DFT results

With DFT (PBEsol), we obtain for a substitutional Au impurity at the Ag site in AgCuS (Cmcm) (1 in 8) an a-axis lattice constant of 3.900 Å, a cell parameter along the b axis of 6.754 Å, a lattice parameter c of 8.067 Å, a mean dopant–neighbour distance over the 2 closest atoms of 2.346 Å and a volumetric strain based on volume per atom of 0.375 %.

Calculations on a substitutional Se impurity at the Cl site (site 1 of 2) in Na4Cl3Br (Immm) (under -0.75% of biaxial strain in the (100) plane, 8.33% Se) with DFT (PBE) yield an a-axis lattice constant of 5.738 Å, a cell parameter along the b axis of 5.853 Å, a lattice parameter c of 11.45 Å, a mean dopant–neighbour distance over the 6 closest atoms of 2.948 Å and a volumetric strain based on volume per atom of 0.868 %.

Experimentally, unstrained LaPd2Si2 (ThCr2Si2-type tetragonal, I4/mmm) has a = 4.284, c = 9.862 Å (powder X-ray diffraction). Calculations on LaPd2Si2 (I4/mmm) (under +1.5% of biaxial strain in the (001) plane) with DFT (PBE) yield an a-axis lattice constant of 4.369 Å and a lattice parameter c of 9.841 Å.

With DFT (LDA), we obtain for wurtzite BP (P6_3mc) an a-axis lattice constant of 3.158 Å and a lattice parameter c of 5.241 Å.

With DFT (LDA), we obtain for LiAu3 (Fmmm) an a-axis lattice constant of 5.530 Å, a cell parameter along the b axis of 5.526 Å, a lattice parameter c of 8.154 Å, a volumetric mass density of 15.94 g/cm^3, a mean NN distance of 2.763 Å and an average distance between Au and its 12 nearest neighbours of 2.804 Å.

Calculations on a substitutional Nb impurity at the Hf site in HfTiSi4 (F222) (1 in 6) with DFT (PBE) yield an a-axis lattice constant of 4.917 Å, a cell parameter along the b axis of 8.438 Å, a lattice parameter c of 8.741 Å, a mean dopant–neighbour distance over the 10 closest atoms of 2.719 Å and a volumetric strain based on volume per atom of -0.900 %.

Calculations on S substituting for P (site 2 of 2) in Ga2PAs (Cm) (25% S) with DFT (PBE) yield an a-axis lattice constant of 13.27 Å, a cell parameter along the b axis of 4.028 Å, a lattice parameter c of 6.926 Å, a mean dopant–neighbour distance over the 4 closest atoms of 2.488 Å and a volumetric strain based on volume per atom of 2.512 %.

In experiments on Ga2Te5 (I4/m), a = 7.913, c = 6.848 Å (tetragonal). With DFT (r2SCAN), we obtain for Ga2Te5 (I4/m) an a-axis lattice constant of 8.152 Å and a lattice parameter c of 6.917 Å.

With DFT (PBEsol), we obtain for Sn substituting for Ga in InGaAl2O6 (R3) (1 in 4) an a-axis lattice constant of 5.093 Å, a lattice parameter c of 13.51 Å, a mean dopant–neighbour distance over the 6 closest atoms of 2.098 Å and a volumetric strain based on volume per atom of 2.986 %.

With DFT (LDA), we obtain for a substitutional N impurity at the O site (next to 2 Si and 1 Sn) in SnSi3O8 (Cmmm) (6.25% N) an a-axis lattice constant of 6.002 Å, a cell parameter along the b axis of 6.188 Å, a lattice parameter c of 5.648 Å, a mean dopant–neighbour distance over the 3 closest atoms of 1.853 Å and a volumetric strain based on volume per atom of 0.918 %.

With DFT (PBEsol), we obtain for NbZrTi2Si4 (Pm) an a-axis lattice constant of 5.070 Å, a cell parameter along the b axis of 3.673 Å, a lattice parameter c of 6.602 Å and a conventional-cell β of 90.70 deg.

Calculations on W2SSe3 (P3m1) with PBE+D3(BJ) yield an a-axis lattice constant of 3.246 Å and a lattice parameter c of 12.62 Å.

In the lab, MgAg (beta', Pm-3m) shows a density of 6.033 g/cm³ (single crystal, 300 K). With DFT (PBE), we obtain for MgAg (R-3m) an a-axis lattice constant of 4.710 Å, a lattice parameter c of 5.781 Å, a volumetric mass density of 5.928 g/cm^3, a mean NN distance of 2.885 Å and an average distance between Mg and its 8 nearest neighbours of 2.886 Å.

Calculations on Sb3GaSe4Te2 (Cm) with r2SCAN+D3(BJ) yield an a-axis lattice constant of 19.47 Å, a cell parameter along the b axis of 4.031 Å, a lattice parameter c of 7.165 Å, a volumetric mass density of 5.976 g/cm^3, a mean NN distance of 2.729 Å and a conventional-cell β of 96.22 deg.

With DFT (PBEsol), we obtain for B6PN5 (P31m) an a-axis lattice constant of 4.614 Å and a lattice parameter c of 4.411 Å.

With DFT (r2SCAN), we obtain for a substitutional vanadium impurity at the Nb site in NbSiAs (P4/nmm) (1 in 8) an a-axis lattice constant of 3.490 Å, a lattice parameter c of 7.866 Å, a mean dopant–neighbour distance over the 9 closest atoms of 2.642 Å and a volumetric strain based on volume per atom of -1.339 %.